First-principles data

MACE-MPA-0 (machine-learned potential) run on Cu₆InSn (P6̄m2) finished: V/N = 14.4 Å3/atom
HISS run on PdGaAl(100) surface (I4mm), 5.0 Å film finished: density of states within about 0.2 eV of the Fermi energy = 0.290 states/eV per atom
PET-OMat-S (machine-learned potential) run on V4InGaC2 (P-6m2) finished: ΔHf = -0.46 eV atom⁻¹
DFT-PBEsol run on BaIr₂B₂ (I4/mmm) finished: ΔHf = -0.50 eV atom⁻¹
DFT-PBEsol run on SrAu₆Si(101̄0) surface (R3̄m), 7.7 Å film finished: E_vac − EF = 4.37 eV
SCAN+rVV10 run on Ba₂Au₂Sn (C2/m) finished: density of states within about 0.4 eV of the Fermi energy = 0.402 states/eV per atom
DFT-r2SCAN run on IrAsTe(001) surface (P2₁/c), 12.4 Å film finished: E_vac − E_CBM = 4.57 eV
MACE-MPA-0 (machine-learned potential) run on Mg₂Y₂Ag₃Au (I4mm) finished: compression modulus = 56 GPa
DFT-HSE06 run on Cs₂TaBr₆ (Fm3̄m), neutral vacant Cs site, 36-atom cell, from the pure elements (remark: doubtful: it includes the strain energy of another functional's geometry) finished: defect formation enthalpy ΔHf = 2.11 eV
DD-RSH-CAM run on Cd₅ZnS₆ (Pm), neutral interstitial Cd, 24-atom cell finished: theoretical largest Eg near the Fermi energy = 1.089 eV, theoretical gap between the highest occupied and lowest unoccupied levels = 0.907 eV
AK13 run on stannite-type Cu₂CdSnTe₄, Tl substitutional on Cd, 1 in 5 finished: theoretical gap between the highest occupied and lowest unoccupied levels = 0.000 eV
r²SCAN+rVV10 run on CsCl-type CoSi, Re substitutional on Co, 1 in 16 finished: density of states within about 0.4 eV of the Fermi energy = 0.348 states/eV per atom, spin polarization near the Fermi level = -31.12 %, net magnetic moment of the simulation cell (spin only) = 13.3 Bohr magnetons, max. atomic spin moment ms = 0.989 Bohr magnetons
DFT-HSE06 run on WPt₉In₂ (P4/mmm), Zn substitutional on Pt (site 1 of 4), 11.1% Zn finished: density of states within about 0.4 eV of the Fermi energy = 0.474 states/eV per atom
DFT-r2SCAN run on hcp Co (P6₃/mmc), substitutional Hf dopant, 1 in 36 (remark: doubtful) finished: net magnetic moment of the simulation cell (spin only) = 59.49 Bohr magnetons
DFT-PBEsol run on Mn2Fe (C2/m), (100) surface, 13.0 Å film (remark: doubtful) finished: average nearest-neighbor distance ⟨dNN⟩ = 2.376 angstrom, slab thickness between the outermost nuclei = 11.86 angstrom, shortest nearest-neighbor distance = 2.356 angstrom
GLLB-SC run on CuTaO₃ (C2/m) finished: theoretical largest Eg near the Fermi energy = 3.822 eV, theoretical gap between the highest occupied and lowest unoccupied levels = 3.822 eV; vs measured: CuTaO3 (R-3c): band gap = 2.23 eV (powder, diffuse reflectance)